Calculated properties

Q: What does DFT-r2SCAN give for Al2CoCu (No. 225)?
A: The ρ(300 K) is 9.9 uOhm cm.

Q: What does HISS give for Cs2I4Te (No. 139)?
A: The atomic volume is 54.0 A^3/atom.

Q: What does DFT-PBEsol give for HfLaNaO4 (No. 129)?
A: The lowest zone-center optical phonon frequency (negative if imaginary) is -66.43 cm-1, the mean high-frequency relative permittivity is 4.018, the static refractive index n(0) averaged over directions is 2.005 and the Δn (ne − no) is -0.048.

Q: What does DFT-PBEsol give for TaNb2Au6Al3 (Cmmm)?
A: The incompressibility is 174 GPa.

Task: estimate the DFT-r2SCAN result for Au2LaSi2Zn (No. 164).
Answer: atomic volume 19.2 A^3/atom

Q: What does DFT-r2SCAN give for Br6CsMgSb (No. 149) (at a pressure of 3 GPa)?
A: The atomic volume is 33.3 A^3/atom.

Task: estimate the DFT-HSE06 result for AlNaSe4Si (No. 82) (in the AgAlSiSe4 lattice).
Answer: lowest zone-center optical phonon frequency (negative if imaginary) 58.86 cm-1

Task: estimate the SCAN result for AlP (aluminum phosphide) (No. 107).
Answer: electronic DOS in a window of about ±0.2 eV centered on the Fermi energy 0.264 states/eV per atom and mean magnitude of the group velocity on the Fermi surface 6.693 10⁵ m/s

Task: estimate the GW (G₀W₀@PBEsol) result for cubic boron arsenide (No. 216) (uniaxial strain ∥ [001]: +2%, transverse dimensions constant).
Answer: calculated minimum direct energy gap 3.973 eV
In the lab, unstrained BAs (zinc blende, F-43m) shows a smallest direct gap of 4.12 eV (300 K, spectroscopic ellipsometry).

Q: What does DFT-HSE06 give for CdGa2S4 (cadmium thiogallate) (No. 111)?
A: The conduction-band effective mass is 0.22 m_0.
When CdGa2S4 (I-4) is measured, the electron mass is 0.21 m_e (single crystal, along c, 10 K, analysis of measured exciton spectra).

Q: What does WC give for LaLiO2 (No. 166)?
A: The atomic volume is 17.8 A^3/atom.

Task: estimate the PET-OMat-S (machine-learned potential) result for Mo2NiRh (No. 139).
Answer: lowest zone-center optical phonon frequency (negative if imaginary) 152.4 cm-1

Task: estimate the rVV10 result for Mg4IrRhSn2 (P-6m2).
Answer: atomic volume 19.9 A^3/atom

Task: estimate the PET-OMat-S (machine-learned potential) result for AlO4ScZn (No. 160).
Answer: atomic volume 11.1 A^3/atom

Task: estimate the MACE-MPA-0 (machine-learned potential) result for AgKNbO4Rb (No. 82).
Answer: heat of formation -1.94 eV per atom

Q: What does HLE17 give for Lu2MgO4 (No. 64)?
A: The conduction-band effective mass is 0.39 m_0.

Task: estimate the DFT-r2SCAN result for La6N4STe (No. 12).
Answer: heat of formation -1.69 eV per atom

Q: What does PBEsol on HSE06 bands + SOC give for Ge2Si (No. 164)?
A: The out-of-plane hole mobility at 300 K (normal to the strain plane) is 1117 cm² V⁻¹ s⁻¹.

Task: estimate the DD-RSH-CAM result for CdMgS4Zn2 (No. 121).
Answer: calculated minimum direct energy gap 3.901 eV

Q: What does DFT-HSE06 give for Cs3FrI4 (No. 65)?
A: The atomic volume is 60.6 A^3/atom.

Task: estimate the HSE06+D3(BJ) result for S2Se4Sn2Zr (No. 156) (uniaxial strain ∥ [0001]: +2.4%, transverse dimensions constant).
Answer: calculated minimum direct energy gap 1.540 eV, E_strain 1.714 meV/atom and uniaxial normal stress (compression negative) 0.917 GPa

Q: What does DFT-PBEsol give for PdMg5 (P-62m)?
A: The ρ(300 K) is 6.3 uOhm cm.

Q: What does DFT-PBEsol give for Al2As4Ga5Sb3 (No. 160)?
A: The lowest zone-center optical phonon frequency (negative if imaginary) is 29.60 cm-1.

Q: What does OFR2 give for SbTiZn2 (No. 119)?
A: The atomic volume is 16.7 A^3/atom.